First-principles data

r²SCAN+D3(BJ) run on Mg2SnGeO6 in R3, No. 146 finished: hole mass (harmonic mean over directions) = 1.905 m_e
PBE+SOC run on Pd6SnGeSi in P-6, No. 174 finished: calculated band gap = 0.0 eV
r2SCAN run on InGaS3 in R3c, +1.5% biaxial strain in the (0001) plane finished: lowest optical phonon at the zone centre (negative if imaginary) = 60.62 cm⁻¹
PET-OMat-S (machine-learned potential) run on InGa2Al2N5 in R3m, No. 160, biaxially strained by -1.6% in the (11-20) plane finished: volume = 12 Å³ per atom
EAM (force field) run on C15 ZrW2, -1.2% strain applied along the [111] axis finished: volume = 18 Å³ per atom [experiment: unstrained ZrW2 (Fd-3m): volume = 18.51 Å³/atom (diffraction)]
PBE run on TaNbO5 in P2/m, No. 10 (remark: doubtful: it includes the strain energy of another functional's geometry) finished: formation energy = -2.8 eV per atom
optB86b-vdW run on Co4HfZrSi4 in C2/m, No. 12 (remark: doubtful: it includes the strain energy of another functional's geometry) finished: formation energy = -0.8 eV per atom
HSE06@PBE run on ordered In0.5Ga0.5N in P3m1, No. 156, -1% strain applied along the [0001] axis finished: calculated band gap = 1.3 eV [experiment: In0.5Ga0.5N (alloy, wurtzite, P63mc): band gap = 1.75 eV (film, 295 K, optical absorption)]
r2SCAN run on Pb2SnHgTe4 in I4/mmm, No. 139 (remark: doubtful: it includes the strain energy of another functional's geometry) finished: energy relative to the P4mm order = 1.619 meV/atom
MACE-MPA-0+D3(BJ) (machine-learned potential) run on GeC in P63/mmc, No. 194, 1 GPa (remark: without LO-TO splitting) finished: highest zone-center phonon frequency = 751 cm⁻¹
PBEsol run on WZrRuN3 in P-6, No. 174 finished: density = 10.39 g/cm³, mean distance to the nearest neighbour = 2.107 Å, lattice constant a = 5.174 Å, lattice constant c = 2.882 Å, mean distance from the W site to its 6 nearest neighbours = 2.094 Å
PBE run on NbAlB4 in Pmmm, No. 47 finished: volume = 9 Å³ per atom
r2SCAN run on α-FeF3 finished: volume = 12 Å³ per atom [experiment: volume = 12.98 Å³/atom (diffraction)]
PBE run on CoAl2O4 spinel finished: largest spin moment on one atom = 2.668 μB [experiment: ordered moment = 1.9 μB (spinel, for Co, collinear, along [001])]
MACE-MPA-0 (machine-learned potential) run on ZrHfH4 in C2/m (remark: doubtful: it relaxed to a cell whose proportions differ from the given one's by over 8%; without LO-TO splitting) finished: highest zone-center phonon frequency = 1250 cm⁻¹
PET-OMat-S (machine-learned potential) run on LiZnPO4 in I-4, No. 82, +2% strain applied along the [001] axis finished: energy relative to the unstrained cell = 0.583 meV/atom, uniaxial stress, positive in tension = 0.808 GPa
LDA run on Ge2STe in Pm finished: volume = 23 Å³ per atom
PBEsol run on cubic CaZrO3 in Pm-3m, at 3 GPa finished: calculated smallest direct gap = 3.575 eV
PBEsol run on NbRu2IrO8 in Imm2, No. 44, 10 GPa finished: volume = 10 Å³ per atom
PET-OMAD-S (machine-learned potential) run on ordered In0.8Ga0.2Sb in Imm2, No. 44 finished: elastic Debye temperature = 196.0 K
PBE run on ordered Sc0.5In0.5N in Pmmn, No. 59 finished: mean electron effective mass = 0.24 electron masses
MACE-MPA-0 (machine-learned potential) run on PdFe in Pm-3m, No. 221 (remark: not the ground state) finished: elastic constant C11 = 97.25 GPa, elastic constant C12 = 172.5 GPa, elastic constant C44 = 92.27 GPa
MACE-MPA-0 (machine-learned potential) run on CuFeV2O7 in C2, No. 5 finished: lowest optical phonon at the zone centre (negative if imaginary) = -29.60 cm⁻¹
WC run on TiNbO4 in P-4m2 finished: net magnetic moment = 0.1 μB per atom
r²SCAN+rVV10 run on Hg2AsBr in R3m (remark: doubtful: it includes the strain energy of another functional's geometry) finished: formation energy = -0.2 eV per atom
PBEsol run on TiTaRu2 in P4/mmm, No. 123 finished: volume = 15 Å³ per atom
PBE run on ScLuO3 in R32, No. 155 (remark: doubtful) finished: hole mass (harmonic mean over directions) = 1.739 m_e
rev-vdW-DF2 run on RuAsP in Pmn21, No. 31 finished: shear modulus (Hill average) = 120.9 GPa, Young's modulus (Hill average) = 291.8 GPa, Poisson's ratio (Hill average) = 0.206, longitudinal speed of sound in a polycrystal = 6.764 km/s, transverse speed of sound in a polycrystal = 4.113 km/s
PBE+D4 run on Ga2AlAs3 in P3m1, No. 156, biaxially strained by -0.8% in the (10-10) plane finished: calculated band gap = 0.8 eV
PBEsol run on CaCl2-type CaBr2 in Pnnm finished: volume = 32 Å³ per atom [experiment: volume = 32.74 Å³/atom (diffraction)]
PBE+D3(BJ) run on Sn3S5Se in P3m1, No. 156 finished: volume = 23 Å³ per atom
r2SCAN run on CdMnCl4, sheet finished: electron affinity = 3.8 eV